Simulation summary

LDA run on ordered Si2.5Ge0.5P4 (Cc, monoclinic) finished: me* = 0.40 m_e
LDA run on Cr3CuN (P-4m2), on the lattice of Cr3AgN finished: net magnetization = 0.00 Bohr magnetons per atom
PBE run on SrFeNO2 (P4/mmm), +2% biaxial strain in the (001) plane, other dimensions held finished: calculated band gap = 0.00 eV
PBE run on CuMnSeTe (R3m, rhombohedral) (remark: not the ground state) finished: net magnetization = 1.01 Bohr magnetons per atom
MACE-MPA-0 (machine-learned potential) run on barium nickel gallium silicide (BaNi2GaSi) (I4mm, tetragonal) (remark: without LO-TO splitting) finished: highest-frequency Γ mode without LO–TO splitting = 327 cm-1
PET-OMat-S (machine-learned potential) run on calcium chromium oxide (CaCrO2) (P4/mmm, tetragonal) finished: volume = 13.0 A^3/atom
PBE run on Au2Ga (P63/mmc) finished: mean density of states in a window of roughly ±0.2 eV centred on EF = 0.311 states/eV per atom
PBE+D3 run on calcium oxide (CaO), at 6 GPa (remark: doubtful) finished: calculated Eg^dir = 3.990 eV; vs observed: CaO (NaCl structure, Fm-3m) at ambient pressure: smallest direct gap = 6.88 eV (2 K, at X)
LDA run on tantalum tungsten nitride (TaW2N3) (P-6m2, hexagonal) finished: density = 16.32 g/cm³, average nearest-neighbor distance ⟨dNN⟩ = 2.171 Å, unit-cell parameter a = 2.855 Å, unit-cell edge length c = 8.511 Å, average distance from the W site to its 6 nearest neighbors = 2.167 Å
PBEsol run on GeSi4C4Sn (Imm2), +1.5% biaxial strain in the (001) plane finished: average in-plane stress (tensile positive) = 3.550 GPa
RPBE run on Sc2YBAs4 (Pmmm, orthorhombic), at 5 GPa finished: mean density of states in a window of roughly ±0.2 eV centred on EF = 0.336 states/eV per atom
LDA run on ordered LiCl0.25I0.75 (P3m1, trigonal) finished: K0 = 17 GPa
PBE+D3 run on Mg3N2O8 (P21/c, monoclinic), -2% uniaxial strain along [001] finished: me* = 0.50 m_e
r²SCAN+D3(BJ) run on Hg2ClI (I4mm), +3% uniaxial strain along [110] finished: average lateral strain = -0.159 %
PBE run on WSeTe, 2D sheet, +3% uniaxial strain along a shortest lattice vector finished: mean density of states in a window of roughly ±0.2 eV centred on EF = 0.184 states/eV per atom, elastic strain energy = 5.597 meV atom⁻¹, uniaxial stress as force per unit width (positive for tension) = 1.907 N/m
PBEsol run on gallium aluminum nitride (GaAl2N3) (I-4m2, tetragonal) (remark: without LO-TO splitting) finished: highest-frequency Γ mode without LO–TO splitting = 765 cm-1
PET-OMat-S (machine-learned potential) run on B2 TiRu, at 1.5 GPa finished: volume = 14.5 A^3/atom; vs observed: TiRu (Pm-3m) at ambient pressure: volume = 14.42 Å³/atom (diffraction)
WC run on ordered TiSi0.5Ge0.5 (P2/m, monoclinic), +1.5% biaxial strain in the (001) plane finished: calculated band gap = 0.00 eV
LDA run on ordered PbS0.75Se0.25 (R-3m, rhombohedral) finished: frequency of the lowest Γ-point optical mode (negative values denote imaginary frequencies) = -30.78 cm-1
LDA run on Hf2IrAgSn2 intermetallic (R3m, rhombohedral), +1.6% uniaxial strain along [1-100], other dimensions held finished: hole eff. mass (directional harmonic avg.) = 0.405 m_e, elastic strain energy = 3.594 meV atom⁻¹, uniaxial stress σ (positive in tension) = 3.550 GPa
PW91 run on zirconium iron phosphide (ZrFeP) (P-62m, hexagonal) finished: net magnetization = 0.36 Bohr magnetons per atom
PBEsol run on Mg4ZnO5 (R-3m), -1.5% uniaxial strain along [0001], other dimensions held finished: elastic strain energy = 2.469 meV atom⁻¹, uniaxial stress σ (positive in tension) = -5.207 GPa
r2SCAN run on Ga6AsSb5 (Cm, monoclinic) finished: volume = 27.8 A^3/atom
HSE06@PBE run on ordered In0.5Ga0.5N (Pmn21, orthorhombic), -1% uniaxial strain along [010] finished: calculated Eg^dir = 1.315 eV; vs observed: In0.5Ga0.5N (alloy, wurtzite, P63mc): band gap = 1.75 eV (film, 295 K, optical absorption)